Simulation summary

| Compound | Space group | Case | measured | Theory | Remark | Result |
|---|---|---|---|---|---|---|
| C₉H₇N₅ | P1̄ | at 4.5 GPa | C9H7N5 (P-1) at ambient pressure: volume = 10.68 Å³/atom (293 K, diffraction) | PET-OMAD-S+D3(BJ) (machine-learned potential) | - | volume 8.0 Å³ per atom |
| VMoPtNi | Pmmm | - | - | WC | - | density of states within about 0.2 eV of the Fermi level 0.922 states/eV per atom; mean Fermi velocity 3.190 10⁵ m/s |
| CuSnAgIn | Pmm2 | - | - | SevenNet-0 (machine-learned potential) | - | formation energy 0.07 eV per atom |
| Cu2SrSnSe4 | I-42m | - | - | evGW@r2SCAN | - | calculated band gap 0.81 eV |
| RbKC2O2 | Cmcm | - | - | PBEsol+D3(BJ) | doubtful | hole mass (harmonic mean over directions) 2.576 m_e |
| Nb₃WFe₂ | P4/mmm | spins alternating (100) planes | - | DFT-PBEsol | - | density of states within about 0.4 eV of the Fermi level 0.943 states/eV per atom; largest spin moment on one atom 0.938 μB; energy relative to the ferromagnetic start 18.30 meV per Fe atom |
| Ni4Rh5Cu | P4/mmm | - | - | DFT (r2SCAN) | - | density 10.99 g/cm³; mean distance to the nearest neighbour 2.556 Å; lattice constant a 2.640 Å; lattice constant c 17.62 Å; mean distance from the Rh site to its 12 nearest neighbours 2.591 Å |
| HgZn3Se2Te2 | Pmm2 | - | - | DFT-PBEsol | - | lowest optical phonon at the zone centre (negative if imaginary) 23.40 cm⁻¹ |
| FeRhCo₂ | P4/mmm | - | - | DFT-PBEsol | - | volume 11.5 Å³ per atom |
| TiTa₅Ge₃ | R3 | +1.6% biaxial strain in the (0001) plane, other dimensions held | - | HISS | - | density of states within about 0.2 eV of the Fermi level 0.325 states/eV per atom; energy relative to the unstrained cell 9.159 meV/atom; mean in-plane stress, positive in tension 5.018 GPa |
| Hf₃Ni₂Si₃Ge | Cm | - | - | hybrid DFT (HSE06) | - | volume 15.2 Å³ per atom |
| GaAlSe2 | I4/mcm | +0.5% biaxial strain in the (001) plane | - | DFT-PBEsol | - | calculated band gap 0.00 eV |
| Li2CdSnS4 | I-42m | - | - | PBEsol+D3(BJ) | - | bulk modulus 45 GPa |
| YGeSi | Cmcm | - | - | PBEsol+SOC | - | calculated band gap 0.00 eV |
| InSnO₃ | P3̄1m | - | - | SevenNet-0 (machine-learned potential) | - | shear modulus (Hill average) 18.56 GPa; Young's modulus (Hill average) 50.86 GPa; elastic constant C11 131.1 GPa; elastic constant C12 53.96 GPa; elastic constant C13 37.97 GPa; elastic constant C33 84.57 GPa |
| C₃H₃BrO₂ | Cmc2₁ | - | volume = 12.60 Å³/atom (291 K, diffraction) | MACE-MPA-0+D3(BJ) (machine-learned potential) | - | volume 13.2 Å³ per atom |
| GaBN₂ | P3m1 | - | - | WC | - | volume 8.6 Å³ per atom |
| CaSrZr₂O₆ | I4̄2m | at 4 GPa | - | BEEF-vdW | - | volume 13.6 Å³ per atom |
| BiCrO₃ | R3c | - | - | DFT (r2SCAN) | not the ground state | formation energy -1.85 eV per atom |
| Ru2RhNiAl4 | P4mm | - | - | r2SCAN+rVV10 | doubtful | density of states within about 0.2 eV of the Fermi level 0.459 states/eV per atom |
| Ag₅Al₄ | P1̄ | +0.75% uniaxial strain along [001] | - | v2-sregTM | - | density of states within about 0.2 eV of the Fermi level 0.218 states/eV per atom |
| LuMn₂Si₂ | I4/mmm | - | - | DFT (r2SCAN) | - | density 7.420 g/cm³; mean distance to the nearest neighbour 2.491 Å; lattice constant a 3.828 Å; lattice constant c 10.42 Å; mean distance from the Si site to its 5 nearest neighbours 2.379 Å |
| ZrGa6 | Fm-3m | - | - | DFT-PBEsol | - | formation energy -0.26 eV per atom |
| KSbTe₂ | R3m | on the lattice of RbSbTe2 | - | DFT (r2SCAN) | - | bulk modulus 22 GPa |